Computed values

DFT-PBE gives Pd (1 1 0) (thickness t = 4.2 Å) a work function of 4.63 eV. As measured, it has a work function of 5.2 eV ((110) face). PBE0@PBE gives K2PtC2 (potassium platinum carbide) [P-3m1] a calculated widest gap near the Fermi level of 2.544 eV and a calculated gap between filled and empty levels of 2.544 eV. DFT-PBE predicts that In2PAs [Cm] has a volume of 28.0 Å³ per atom. DFT-PBE gives intermetallic RuRh3 [Imm2] a density of states within about 0.4 eV of the Fermi level of 1.433 states/eV per atom, a Drude plasma energy (mean over directions) of 6.746 eV, a resistivity times mean free path, ρλ (mean over directions) of 4.751 10⁻¹⁶ Ω m² and an energy of mixing from Ru and Rh in the P63/mmc structure of 9.301 meV/atom. DFT-PBE predicts that TaV2Nb3C6 (tantalum vanadium niobium carbide) [C2/m] has a density of states within about 0.4 eV of the Fermi level of 0.424 states/eV per atom and an energy of mixing from TaNbC2 and VNbC2 in the C2/m structure of 6.598 meV/atom. DFT (LDA) gives a neutral tantalum-site vacancy in TaNb2N3 (tantalum niobium nitride) [P-6m2] (24-atom simulation cell) a density of states within about 0.4 eV of the Fermi level of 0.281 states/eV per atom. AM05 predicts that Sb substituting for S (next to 3 Hf) in HfZrS4 [P-3m1] (1 in 16) (remark: doubtful: it includes the strain energy of another functional's geometry) has a substitution energy of 2.90 eV. vdW-DF-C09 gives Cu2ZrP2 (copper zirconium phosphide) [P-3m1] a density of states within about 0.2 eV of the Fermi level of 0.141 states/eV per atom. WC gives InGa2Al3As6 (indium gallium aluminum arsenide) [Cm] (remark: doubtful: it includes the strain energy of another functional's geometry) a formation energy of -0.38 eV per atom. DFT-PBE gives SnPbCs2I3Cl3 [Pmmm] an electron effective mass of 0.20 electron masses. DFT-PBEsol predicts that the (1 0 1) facet of Ni2TlS2 (nickel thallium sulfide) [I4/mmm] (thickness t = 10.7 Å) has a density of states within about 0.2 eV of the Fermi level of 0.882 states/eV per atom. DFT-PBEsol gives a neutral sodium-site vacancy in intermetallic Na4Pd3AuPb4 [C222] (24-atom host supercell, chemical potentials taken from the elemental phases) a formation energy of 0.74 eV.